First-principles data

formula, symmetry, system, method, remark, result, experimental value
beta-TaON, P21/c, -, r²SCANh, -, volume 11 Å³/atom, volume = 10.66 Å³/atom (diffraction)
Ga15 Ir1 O32 Sn8, P1, (101) surface plane, DFT (r2SCAN), -, surface energy per unit area 0.7 J/m2, -
D019 Fe3Sn, P63/mmc, -, DFT (r2SCAN), -, degree of elongation of the equilibrium particle shape 1.32; flatness of the equilibrium crystal shape 1; fraction of the Wulff shape covered by the predominant {hkl} family 59 %; Wulff-shape surface energy Σγ_hkl A_hkl/ΣA_hkl 1.35 J/m2; formation energy E_f of 5 nm NPs 0.220 eV per atom; sphericity of the Wulff shape 0.92, -
Ir1 O1 Sc3, Cmcm, -, r²SCAN+rVV10, -, E_f -1.8 eV per atom, -
Cr1 O6 Ti2, P-1, -, r²SCAN+U, -, theoretical energy gap 0.4 eV, -
Ga1 Ni2 Pt1, P4/mmm, (111) surface plane, RPBE, "on (111), O next to Ni, H to Ni and Pt", RPBE energy of H2O fragments coadsorbed on neighboring sites 0.52 eV, -
O48 Si16 W7 Zr1, C2, -, r²SCAN+U, -, volume 12 Å³/atom, -
As1 Ge3 Te6, P21/m, "scheme: MBD-FI, parts: layers", HSE06 without dispersion (on r²SCAN+rVV10's structures), -, exfoliation energy per unit area from dispersion-uncorrected HSE06 4.9 meV Å⁻², -
Cd8 Cr1 Ge7 P16, I-4, -, r²SCANh, -, volume 22 Å³/atom, -
α-Ti, P63/mmc, (11-20) surface, r²SCAN+rVV10, -, electron work function 3.3 eV, "Ti (P63/mmc): work function = 4.1 eV (polycrystal, preferred literature value)"
Mg3 Y4 Zn1, P4/mmm, -, DFT (r2SCAN), -, bulk modulus B 48 GPa, -
Hf3Ni3Sb4, I-43d, -, DFT (PBEsol), -, D_calc 10.99 g cm⁻³; signed distance to the hull of all other phases (positive above) -9 meV per atom, -
Dy3 N1 Te3, P21/c, -, hybrid DFT (HSE06), 4f levels left out, theoretical lowest direct bandgap 1.78 eV, -
Pd4 Rb1 Se2, Cmmm, -, DFT (r2SCAN), -, volume 21 Å³/atom, -
A15 Mo3Ge, Pm-3n, -, DFT (r2SCAN), -, D_calc 9.96 g cm⁻³; signed distance to the hull of all other phases (positive above) -85 meV per atom; cohesive energy Ec 5.35 eV per atom; N(EF) 0.46 per eV per atom, density = 9.7 g/cm³ (cubic)
C40 TaSi2, P6222, (10-13) surface, DFT (r2SCAN), -, electron work function 4.7 eV, TaSi2 (P6222): work function = 4.71 eV (298 K)
F36 Mo3 O4 Re1 Sb4, P1, -, r²SCAN+rVV10, -, bulk modulus B 18 GPa, -
La4Ag3Ga, P4/mmm, -, DFT (r2SCAN), the magnetic order is undecided, net magnetic moment μ 0.0 μB/atom, -
S1 Se7 Zn8, F-43m, -, hybrid DFT (HSE06), -, theoretical energy gap 2.5 eV, -
C4 N10 O2, P21/c, -, r²SCAN+rVV10, -, bulk modulus B 9 GPa, -
CsHgHF6, Cm, -, DFT (r2SCAN), -, E_f -1.7 eV per atom, -
Bi1 Te3 Tl2, Immm, (001) surface plane, RPBE, -, surface energy per unit area 0.0 J/m2, -
Ag3 F6 Mg1, P21/c, -, hybrid DFT (HSE06), the magnetic order is undecided, net magnetic moment μ 0.1 μB/atom, -
Br6 Nb1 O4 Pr3, P63/m, (10-10) surface plane, band alignment in G0W0 (on r²SCAN's bands), 4f levels left out, E_vac − E_VBM at the G0W0 level 9.32 eV; electron affinity χ of the lowest-energy surface from G_0W_0 4.78 eV, -
BaGaF5, P212121, -, DFT (r2SCAN), -, volume 14 Å³/atom, volume = 14.02 Å³/atom (diffraction)
Bi2 Ce1 Li3, P-3m1, -, r²SCAN+rVV10, -, shear modulus 30 GPa; tensile modulus 72 GPa, -
Ni21 P6 Sb2, Fm-3m, "(111) surface plane, NSP calculation", DFT (r2SCAN), -, surface energy per unit area 1.3 J/m2, -
Cr1 O7 Sb1 Tb2, Imma, -, r²SCAN+U, -, volume 12 Å³/atom, -
B2 O6 Pb1 Ti1, R-3, -, hybrid DFT (HSE06), -, theoretical lowest direct bandgap 4.06 eV, -
Ga1 Ni3 Tm4, Pmm2, (001) surface plane, DFT (r2SCAN), "on the first side of (001), N next to Tm, H to Ni and Tm", "dissociation barrier of adsorbed NH3 (r2SCAN) 0.60 eV; energy of dissociatively adsorbed NH3 with adjacent fragments, using the r²SCAN functional -2.18 eV; energy of the NH3 dissociation transition state with the r2SCAN functional -0.256 eV", -
AuSi, Cmcm, (100) surface, r²SCAN+rVV10, -, surface energy per unit area 0.8 J/m2, -
Ba1 K1 O4 V1, Pnma, -, DD-r²SCANH with spin-orbit coupling, -, DD-r2SCANH minimum direct gap minus fundamental gap 0.02 eV, -